Relaxed structures from a DFT study of Br on S's site in ZnS (F-43m)

They can include metastable forms and reference structures, such as a clean host or a free molecule. Learned potentials proposed many of the starting structures, and made any amorphous part.

A periodic cell (BrS26Zn27, atomic moments summing to 0.5 μB), relaxed in HSE06:
54
Lattice="-8.0852 0 8.0852 0 8.0852 8.0852 -8.0852 8.0852 0" pbc="T T T"
Zn -2.668 5.319 2.713
Zn -10.717 8.185 2.765
Zn -5.191 7.792 2.903
S -9.344 9.567 3.953
S -4.033 4.005 4.057
S -6.78 6.686 4.103
Zn -8.158 8.185 5.325
Zn -5.381 0.058 5.44
Zn -10.788 5.416 5.394
Zn -5.381 5.354 5.385
Zn -2.693 8.05 5.384
Zn -10.77 10.681 5.376
Zn -5.386 10.743 5.406
Zn -8.105 13.406 5.363
S -6.807 4.079 6.676
S -4.039 6.705 6.734
S -9.473 6.816 6.708
S -6.737 9.408 6.736
S -9.447 12.088 6.727
S -12.231 9.532 6.841
Zn -0.211 7.788 7.883
Zn -8.135 5.464 8.025
Zn -10.832 8.143 8.074
Zn -5.39 8.072 8.081
Zn -2.712 10.74 8.079
Zn -8.087 10.767 8.073
Zn -10.775 13.439 8.072
Zn -5.389 13.424 8.084
Zn -5.512 2.95 8.203
S -9.47 4.064 9.35
S -12.074 6.655 9.415
S -6.732 6.717 9.426
Br -14.828 8.98 9.433
S -9.426 9.413 9.437
S -4.043 9.406 9.431
S -6.743 12.097 9.439
S -12.069 12.167 9.497
S -9.492 14.769 9.474
Zn -7.51 3.256 10.209
Zn -8.079 8.061 10.77
Zn -10.752 10.763 10.779
Zn -5.378 10.767 10.78
Zn -8.088 13.446 10.782
Zn -13.417 13.551 10.826
S -9.429 6.7 12.123
S -12.113 9.401 12.126
S -6.743 9.41 12.118
S -9.452 12.115 12.146
S -14.739 12.155 12.168
S -12.099 14.902 12.166
Zn -8.088 10.759 13.442
S -9.433 9.399 14.807
S -12.11 12.098 14.807
S -14.803 14.74 14.769

A periodic cell (BrS26Zn27, charge +1), relaxed in DD-RSH-CAM with forces of up to 0.11 eV/Å left:
54
Lattice="-8.0852 0 8.0852 0 8.0852 8.0852 -8.0852 8.0852 0" pbc="T T T"
Zn -2.709 5.392 2.702
Zn -0.161 2.948 2.845
Zn -5.248 8.034 2.837
S -4.047 4.025 4.046
S -6.74 6.741 4.035
S -9.426 9.433 4.032
Zn -5.391 5.393 5.38
Zn -0.012 5.387 5.392
Zn -8.088 8.084 5.393
Zn -2.692 8.073 5.396
Zn -10.781 10.772 5.389
Zn -5.396 10.775 5.409
S -6.777 4.065 6.707
S -9.444 6.732 6.729
S -4.046 6.718 6.737
S -12.141 9.43 6.744
S -6.742 9.415 6.737
S -9.436 12.111 6.738
Zn -5.229 2.95 7.92
Zn -0.037 7.936 7.946
Zn -8.091 5.405 8.082
Zn -10.777 8.085 8.084
Zn -5.393 8.079 8.085
Zn -8.088 10.771 8.086
Zn -2.705 10.765 8.079
Zn -10.772 13.478 8.082
Zn -5.388 13.46 8.096
S -9.47 4.067 9.395
S -12.136 6.739 9.433
S -6.742 6.718 9.432
S -9.438 9.416 9.435
S -4.043 9.413 9.431
Br -14.815 9.472 9.432
S -6.74 12.109 9.432
S -9.416 14.815 9.429
S -12.1 12.148 9.469
Zn -5.392 5.404 10.782
Zn -8.084 8.082 10.779
Zn -2.694 8.081 10.776
Zn -10.766 10.774 10.779
Zn -5.391 10.773 10.779
Zn -8.078 13.47 10.774
S -9.436 6.722 12.126
S -6.738 9.414 12.13
S -9.427 12.122 12.123
S -12.116 14.813 12.128
S -12.097 9.462 12.164
S -14.791 12.143 12.154
Zn -5.386 8.081 13.466
Zn -8.087 10.77 13.46
Zn -10.779 13.468 13.473
S -9.416 9.415 14.828
S -12.125 12.117 14.826
S -14.78 14.775 14.795

A periodic cell (BrS26Zn27, atomic moments summing to 0.5 μB), relaxed in DD-RSH-CAM with forces of up to 0.13 eV/Å left:
54
Lattice="-8.0852 0 8.0852 0 8.0852 8.0852 -8.0852 8.0852 0" pbc="T T T"
Zn -2.686 5.368 2.704
Zn -10.765 8.212 2.824
Zn -5.233 7.785 2.867
S -4.049 4.031 4.046
S -9.355 9.587 3.967
S -6.802 6.707 4.118
Zn -10.778 5.388 5.389
Zn -5.386 5.382 5.387
Zn -13.466 8.089 5.394
Zn -2.693 8.081 5.39
Zn -8.213 8.214 5.377
Zn -10.769 10.76 5.381
Zn -5.387 10.758 5.392
Zn -8.092 13.455 5.381
S -6.789 4.064 6.667
S -4.035 6.717 6.735
S -9.445 6.751 6.725
S -6.734 9.414 6.742
S -9.429 12.117 6.749
S -12.188 9.471 6.791
Zn -0.171 7.783 7.928
Zn -5.506 2.844 8.097
Zn -8.093 5.4 8.073
Zn -10.785 8.092 8.076
Zn -5.386 8.079 8.084
Zn -8.081 10.772 8.085
Zn -2.697 10.761 8.083
Zn -5.381 13.447 8.081
Zn -10.781 13.461 8.088
S -9.487 4.062 9.383
S -12.08 6.665 9.403
S -6.73 6.719 9.43
Br -14.812 9.022 9.422
S -9.427 9.408 9.435
S -4.041 9.414 9.434
S -12.103 12.109 9.44
S -6.738 12.118 9.437
S -9.506 14.788 9.499
Zn -7.494 3.283 10.192
Zn -8.078 8.074 10.776
Zn -10.768 10.772 10.776
Zn -5.388 10.774 10.776
Zn -13.456 13.478 10.782
Zn -8.086 13.467 10.782
S -9.429 6.718 12.128
S -12.13 9.391 12.11
S -6.733 9.409 12.124
S -9.44 12.098 12.134
S -12.112 14.831 12.139
S -14.766 12.148 12.184
Zn -8.084 10.765 13.458
S -9.41 9.392 14.83
S -12.111 12.091 14.809
S -14.788 14.748 14.781

A periodic cell (BrS26Zn27, charge -1), relaxed in DD-RSH-CAM:
54
Lattice="-8.0852 0 8.0852 0 8.0852 8.0852 -8.0852 8.0852 0" pbc="T T T"
Zn -5.378 2.689 2.692
Zn -8.074 5.376 2.698
Zn -2.683 5.368 2.705
Zn -10.761 8.103 2.712
Zn -5.227 7.785 2.857
S -9.412 9.528 3.937
S -4.036 4.026 4.038
S -6.789 6.71 4.117
Zn -10.771 5.394 5.389
Zn -5.372 5.388 5.37
Zn -13.445 8.098 5.403
Zn -8.214 8.218 5.365
Zn -10.889 10.618 5.384
Zn -5.384 10.764 5.389
Zn -8.096 13.449 5.386
S -6.764 4.096 6.59
S -4.017 6.723 6.726
S -9.427 6.751 6.728
S -6.725 9.412 6.733
S -9.449 12.064 6.691
S -12.24 9.464 6.855
Zn -0.152 7.786 7.919
Zn -10.746 13.447 8.046
Zn -8.08 5.378 8.071
Zn -10.794 8.101 8.06
Zn -5.386 8.078 8.079
Zn -8.082 10.78 8.076
Zn -2.687 10.765 8.085
Zn -5.82 3.28 8.522
S -9.517 4.073 9.394
S -12.06 6.657 9.406
S -6.718 6.731 9.424
Br -14.812 8.873 9.426
S -9.409 9.406 9.429
S -4.036 9.409 9.414
S -6.721 12.113 9.424
S -11.97 12.187 9.468
S -9.472 14.746 9.454
Zn -7.489 3.299 10.192
Zn -8.071 8.076 10.771
Zn -10.759 10.765 10.771
Zn -13.458 13.463 10.78
S -9.418 6.726 12.125
S -12.118 9.394 12.105
S -6.722 9.405 12.114
S -9.427 12.096 12.136
S -12.108 14.825 12.129
S -14.772 12.159 12.224
Zn -10.772 8.082 13.47
Zn -8.073 10.762 13.46
S -9.4 9.391 14.825
S -12.096 12.089 14.805
S -14.783 14.739 14.758
Zn -13.46 13.457 16.159

A periodic cell (BrS26Zn27, atomic moments summing to 0.6 μB), relaxed in DD-RSH-CAM:
54
Lattice="-8.0852 0 8.0852 0 8.0852 8.0852 -8.0852 8.0852 0" pbc="T T T"
Zn -2.696 -0.001 2.696
Zn -5.387 2.695 2.7
Zn -0.142 2.834 2.732
Zn -8.083 5.387 2.696
Zn -2.695 5.39 2.707
Zn -5.256 7.944 2.736
S -6.737 6.737 4.039
S -9.427 9.428 4.038
S -4.038 4.037 4.054
Zn -5.382 0.005 5.386
Zn -10.777 5.39 5.397
Zn -5.388 5.395 5.388
Zn -8.083 8.091 5.396
Zn -2.704 8.081 5.389
Zn -10.778 10.774 5.393
Zn -5.397 10.773 5.397
Zn -8.084 13.463 5.386
S -6.775 4.076 6.715
S -9.43 6.739 6.738
S -4.041 6.728 6.749
S -6.736 9.423 6.75
S -9.433 12.12 6.746
S -12.13 9.436 6.755
Zn -0.156 7.93 7.822
Zn -5.227 2.958 7.929
Zn -8.088 5.407 8.09
Zn -10.77 8.09 8.086
Zn -5.388 8.086 8.091
Zn -8.085 10.781 8.088
Zn -2.713 10.779 8.09
Zn -10.772 13.48 8.09
Zn -5.391 13.456 8.09
S -9.469 4.069 9.392
S -12.095 6.697 9.396
S -6.737 6.731 9.442
Br -14.819 9.423 9.362
S -9.429 9.425 9.443
S -4.04 9.425 9.444
S -6.736 12.118 9.445
S -9.416 14.829 9.429
S -12.092 12.157 9.482
Zn -5.396 5.401 10.789
Zn -8.085 8.085 10.784
Zn -10.768 10.77 10.79
S -9.43 6.729 12.14
S -12.136 9.423 12.121
S -6.734 9.424 12.138
S -14.821 12.109 12.119
S -9.429 12.124 12.135
S -12.12 14.816 12.138
Zn -8.08 10.777 13.466
S -9.468 9.466 14.789
S -12.131 12.114 14.818
S -14.782 14.78 14.791
